Simulation summary

When a neutral Ca vacancy in Sr2CaO3 in P-3m1 (under -2.4% of biaxial strain in the (0001) plane ({111} on the underlying cubic axes), 24-atom cell, from the pure elements) is calculated with MACE-MPA-0 (machine-learned potential), the formation energy is 7.7 eV. When the (11-20) surface of C7Si in P3m1 (6.6 Å film) is calculated with Tersoff (force field), the surface energy is 0.7 J/m². We ran PBEsol on Zr3Cu2Au2Pb2 in Amm2 (remark: doubtful: the cell and its end members may not have kept one structure) and found that its energy of mixing from Zr3Cu4Pb2 and Zr3Au4Pb2 in the P-62m structure is -8.238 meV/atom. We ran PBEsol on a Ni_Pt center in cubic PtInGa in F-43m (1 in 8) and found that its density of states within about 0.4 eV of the Fermi level is 0.424 states/eV per atom. We ran PBE+D3 on Mg2Hg2ZnTe5 in Cm and found that its hole mass (harmonic mean over directions) is 0.171 m_e. When the (110) surface of B2 AuZn in Pm-3m (13.5 Å film) is calculated with MACE-MPA-0 (machine-learned potential), the surface energy is 0.6 J/m². We ran r2SCAN+D3(BJ) on an Al_i^{×} center in tetragonal In3GaAl2P6 in P-4m2 (24-atom cell, from the pure elements) (remark: doubtful: it includes the strain energy of another functional's geometry) and found that its formation energy is 3.4 eV. When a (11-20)-oriented surface of rhombohedral zinc tin nitride (ZnSnN2) in R3m (10.2 Å film) is calculated with PBE, the surface energy is 1.2 J/m². When a (11-20)-oriented surface of rhombohedral InAlSb2 in R3m (9.1 Å film) is calculated with PBE, the surface energy is 0.4 J/m². When Zr2SnGeO8 in I-42m is calculated with PBEsol, the formation energy is -2.6 eV per atom. We ran PBE+D3(BJ) on the (100) surface of MgPbO2 in P4/nmm (4.0 Å film) (remark: doubtful: it includes the strain energy of another functional's geometry) and found that its surface energy is 0.9 J/m². When trigonal Cd2ZnS3 in P3m1 is calculated with HSE06+D3(BJ), the computed band gap is 2.3 eV. When a Se_As center (site 3 of 4) in orthorhombic GaAl5As6 in Pmm2 (1 in 24) is calculated with r2SCAN (remark: doubtful), the substitution energy is 0.6 eV. When MoTe2 (P63/mmc) is measured, the smallest direct gap is 1.06 eV (roughly, as the A exciton's energy, at an unstated temperature, by spectroscopic ellipsometry, on exfoliated multilayer flakes). We ran HSE06@PBE on 2H-molybdenum ditelluride and found that its computed smallest direct gap is 1.506 eV. As measured, HfC (phase not stated) has a mean surface energy of 1.825 J/m² (1773 K, multiphase equilibrium). We ran PBE on a (001)-oriented surface of rock-salt hafnium carbide in Fm-3m (4.7 Å film) and found that its surface energy is 1.8 J/m². When an Al_Ga center (site 3 of 3) in orthorhombic Y2CoGa8 in Cmmm (1 in 24) is calculated with r2SCAN, the density of states within about 0.4 eV of the Fermi level is 0.294 states/eV per atom.